PbZnSSe in No. 160, external pressure of 1 GPa; r²SCAN+rVV10; lattice constant a 3.927 Å; lattice constant c 71.64 Å; density 5.991 g/cm³; mean distance to the nearest neighbour 2.522 Å; shortest distance from Se to its first shell of neighbours 2.398 Å; longest distance from Se to its first shell of neighbours 2.802 Å
C15 TaV2 in Fd-3m; WC; volume 14.7 Å³ per atom [measured: volume 15.29 Å³/atom (diffraction)]
PbBi2S4 in R-3m, -3% biaxial strain in the (0001) plane, other dimensions held; r²SCAN+rVV10; energy relative to the unstrained cell 19.70 meV/atom; mean in-plane stress, positive in tension -4.209 GPa
ZrSnSi6C4Ge4 in Amm2; PET-OMAD-S (machine-learned potential); energy of formation 0.21 eV per atom
Mo<sub>3</sub>Ag in No. 223, fixed Mo<sub>3</sub>Ir cell; DFT-PBEsol; calculated band gap 0.00 eV
L21 TiFe<sub>2</sub>Si; PET-OMat-S (machine-learned potential); energy of formation -0.69 eV per atom
LuSi<sub>2</sub> in No. 141; DFT-HSE06 (remark: doubtful: it includes the strain energy of another functional's geometry); energy of formation -0.43 eV per atom
Ba4AsBr5 in Immm; DFT-r2SCAN; energy of formation -2.35 eV per atom
InGeTe2 in Fd-3m; WC (remark: doubtful: it includes the strain energy of another functional's geometry); energy of formation -0.20 eV per atom
CuSi2 in Fm-3m; OFR2; volume 14.7 Å³ per atom
L12 TiCo3 in Pm-3m, +1.5% biaxial strain in the (110) plane; DFT (LDA) (remark: doubtful); energy relative to the unstrained cell 7.407 meV/atom; mean in-plane stress, positive in tension 7.282 GPa
C<sub>4</sub>H<sub>4</sub>GaI<sub>3</sub>N<sub>2</sub> in No. 2, (001) in-plane biaxial strain of +0.8%; r²SCAN+D3(BJ) (remark: doubtful); hole mass (harmonic mean over directions) 2.171 m_e
Rb<sub>2</sub>MoOCl<sub>5</sub> in No. 107, biaxially strained by +2% in the (110) plane, cell otherwise fixed; DFT-HSE06; largest spin moment on one atom 0.388 μB
Al<sub>2</sub>SSe<sub>2</sub> in No. 109; DFT-HSE06; mean electron mass 0.41 electron masses
Ta<sub>7</sub>Ru in No. 139; vdW-DF-cx; density of states within about 0.2 eV of the Fermi level 0.845 states/eV per atom
AlMo in No. 12; vdW-DF; energy of formation -0.13 eV per atom